Computed values

MgIn2SnAs4 (I-42m), external pressure of 2 GPa by PBE0+SOC → volume 27 Å³ per atom
Ni3Sn (I4/mmm), -2% biaxial strain in the (110) plane by PET-MAD-S 1.6 (machine-learned potential) → volume 12 Å³ per atom [experiment: unstrained Ni3Sn (Fm-3m): volume = 13.37 Å³/atom (diffraction)]